Simulation summary

With PET-OMat-S+D3(BJ) (machine-learned potential), we obtain for rhombohedral H3SBr in R3m, #160 (uniaxially strained by +3% along [1-100]) a V/N of 14.9 Å3/atom.
Calculations on Hf2InC in R-3m with PET-OMat-S (machine-learned potential) yield a frequency of the lowest Γ-point optical mode (negative values denote imaginary frequencies) of 75.67 cm-1.
With r2SCAN+D4, we obtain for cubic Cs3SeO4H in P-43m, #215 an average high-frequency dielectric constant of 2.595, a direction-averaged n(0) of 1.611 and a Δn (n_e − n_o) of 0.000.
Calculations on tetragonal CaGaN in P4/nmm, #129 with HSE06 (remark: doubtful: it includes the strain energy of another functional's geometry) yield a ΔE_f of -0.69 eV atom⁻¹.
Calculations on IrPt in R-3m with r2SCAN yield a ρ of 21.74 g/cm3, a ⟨d_NN⟩ of 2.745 Å, a cell parameter a of 2.766 Å, a c of 13.39 Å and an avg. NN distance at the Pt site (12 neighbors) of 2.755 Å.
Calculations on RbKCdTe2 in I-4m2 with WC yield a ΔE_f of -0.72 eV atom⁻¹.
Calculations on rhombohedral CrSbF6 in R-3, #148 with HSE06 (remark: doubtful: it relaxed to a cell whose proportions differ from the given one's by over 8%) yield a frequency of the lowest Γ-point optical mode (negative values denote imaginary frequencies) of 58.62 cm-1.
Calculations on orthorhombic Al4PAs2Sb in Pmm2, #25 with PBEsol yield a frequency of the lowest Γ-point optical mode (negative values denote imaginary frequencies) of 65.21 cm-1.
With TM, we obtain for hexagonal VAl2 in P6/mmm, #191 a D(E) averaged from about 0.2 eV below to about 0.2 eV above E_F of 1.022 states/eV per atom and a Fermi velocity averaged over the Fermi surface of 2.201 10⁵ m/s.
Calculations on rhombohedral GdYIr3Ga in R3m, #160 (at p = 12 GPa) with HSE06 yield a V/N of 16.8 Å3/atom.
With HSE06, we obtain for Ba2Pd3Ga in Pmm2 (remark: without LO-TO splitting) a top zone-centre optical mode of 200 cm-1.
With r2SCAN+D4, we obtain for B3 aluminium arsenide (-1% equibiaxial strain in (111)) (remark: without LO-TO splitting) a top zone-centre optical mode of 369 cm-1. Measurements on unstrained AlAs (zinc blende, F-43m) find a highest zone-centre phonon of 363 cm⁻¹ (Raman).